crystal & symmetry & system & observed & method & remark & result \\
\hline
CsCl-type RuGa & - & - & volume 13.64 Å³/atom (diffraction) & RPBE & - & cell volume per atom 14.2 Å³/atom \\
Ba$_{5}$Nb$_{4}$O$_{15}$ & #164 & - & - & r2SCAN0 & of the electrons alone, at long wavelengths & optical index n 2.04; birefringence Δn 0.113 \\
Ga$_{4}$SnS$_{7}$ & #7 & on the r2SCAN structure & band gap 3.1 eV & r2SCANh & - & computed VBM–CBM gap 3.29 eV \\
spinel HgCr$_{2}$Se$_{4}$ & - & - & ordered moment 3 μB (for Cr, 2 K, saturation magnetization per Cr ion) & optB88-vdW & - & Cr spin moment 2.86 μ_B \\